Computed values

compound; space group; case; theory; remark; net moment [μB/atom]; experimental value
γ′-tetranickel nitride; -; (001)-plane biaxial strain: +2.4%, cell clamped out of plane; optB88-vdW+SOC; -; 0.28; -
rhombohedral lanthanum ferrite; -; -3% strain along the [0001] axis, no transverse cell relaxation; optB86b-vdW; -; 0.63; unstrained LaFeO3 (orthorhombic perovskite, Pnma): saturation moment per atom = 0.0088 μB (single crystal, in a saturating field, weak ferromagnetic moment of canted antiferromagnet)
CoCu2O2S2Sr2; I4/mmm, No. 139; -; DFT-HSE06; -; 0.30; -
Fe3RuPt4; I4/mmm; -; DFT-PBEsol; not the ground state; 1.31; -
CrGa2O4; P-3m1; -; DFT-HSE06; -; 0.51; -
F6NO2Pt; Cmmm, No. 65; under an applied pressure of 3 GPa; rVV10; -; 0.10; -
CoNi3; I4/mmm; -; DFT (LDA); -; 0.87; Co0.25Ni0.75 (alloy, fcc, Fm-3m): saturation moment per atom = 0.876 μB (298 K)
SrVF6; R-3m; on the lattice of BaVF6; DFT-r2SCAN; -; 0.12; -
L21 Co2GeMn; -; -; WC; -; 1.25; saturation moment per atom = 1.267 μB (5 K, SQUID magnetometry)
CaFe2Si2; I4/mmm, No. 139; +2% strain along the [100] axis, no transverse cell relaxation; HSE12; -; 1.22; -
Cs2F5Mo; P4/mmm, No. 123; (001) plane strained biaxially by -0.75%; DFT-PBEsol; not the ground state; 0.38; -
WCuNi2; I-4m2; on the lattice of WPtNi2; r²SCAN+rVV10; -; 0.00; -
Au2Pd3V; Cmmm, No. 65; -; DFT-r2SCAN; not the ground state; 0.35; -
CrWF6; R-3; -; MVS; -; 0.00; -
CdMn4Nb; F-43m, No. 216; -; DFT-PBEsol; -; 0.40; -
Gd3OZr; P-4m2, No. 115; -; LDA (VWN); -; 0.00; -
Ag2CoNi3; P2/m, No. 10; keeping the CoNi3Cu2 lattice; DFT-PBEsol; -; 0.47; -
LaNaO4V; P4/nmm, No. 129; -; DFT-r2SCAN; not the ground state; 0.14; -
GaMn3; Fm-3m, No. 225; -; DFT (LDA); -; 0.03; GaMn3 (cubic D0_3, Fm-3m): saturation moment per atom = 0.133 μB (film, 300 K, on V-buffered MgO, possible atomic disorder)
Mo2S8VW; P-6m2, No. 187; -; r²SCAN+D3(BJ); -; 0.08; -
FeCo3Al2; P4/mmm; -; MS-PBEl; -; 0.87; -
B19 AuTi; -; (100)-plane biaxial strain: -3%, cell clamped out of plane; AM05+SOC; -; 0.22; -
Gd4P3Sb; Cmmm, No. 65; -; rVV10+U; -; 3.50; -
α-O4Sr2V; -; -; DFT (LDA); -; 0.11; -
Co3Fe5; R32, No. 155; -; r²SCAN+rVV10; -; 2.39; -
CrS2 (chromium disulfide); Pa-3, No. 205; -; r²SCAN+SOC; -; 0.68; -
CrLa2MoO8; C2, No. 5; +3% strain along the [001] axis, no transverse cell relaxation; TM; -; 0.17; -
Al2F4V; I4/mmm, No. 139; -; DFT-HSE06; -; 0.33; -
Mo3SSe3Te2; P3m1, No. 156; keeping the Zr3SSe3Te2 lattice; DFT-r2SCAN; -; 0.67; -
H6MnNa3; R-3, No. 148; (11-20) plane strained biaxially by -2.4%; DFT (LDA); -; 0.20; -
Au2Ba2CoO2Se2; I4/mmm, No. 139; keeping the Ba2Ag2CoO2Se2 lattice; DFT-r2SCAN; doubtful: a control may not isolate what it is meant to, or may not be quite as described; 0.32; -
BrCl5Rb2V2; Amm2, No. 38; -; DFT (LDA); "not the ground state; doubtful"; 0.45; -